DFT results

fluorite-type SrCl2, +1.2% isotropic strain within the (111) plane by DFT (r2SCAN) → volume 28.8 Å³ per atom; vs lab value: unstrained SrCl2 (Fm-3m): volume 28.30 Å³/atom (diffraction)
B2 GaCo (Pm-3m) by HISS → volume 11.2 Å³ per atom; vs lab value: volume 11.98 Å³/atom (diffraction)
AuYO2 (R-3m) by MACE-MPA-0 (machine-learned potential) → volume 17.1 Å³ per atom
Al4Cu2Ag (Cmmm) by DFT (r2SCAN) → volume 15.2 Å³ per atom